Computed values

Formula; Symmetry; Case; Functional; Remark; Result; measured
rhombohedral Bi2Se3; R-3m; -; PBE+D3(BJ); doubtful: the gap is so narrow that the bands may be crossed or inverted; computed bandgap energy 0.14 eV; band gap = 0.2 eV (trigonal layered, optical measurement)
Li2H2SeO5; P21; -1.6% uniaxial strain along [001]; PBEsol; -; "E_strain 0.465 meV atom⁻¹; uniaxial stress σ (positive in tension) -0.600 GPa"; -
orthorhombic In2AlP2As; Imm2; -; PBE; -; effective mass of electrons 0.07 m_e; -
monoclinic WTaCN; Pm; biaxially strained by +4.5% in the (001) plane, cell otherwise fixed; SevenNet-0 (machine-learned potential); -; "E_strain 61.95 meV atom⁻¹; mean in-plane stress σ∥ (positive = tensile) 17.16 GPa"; -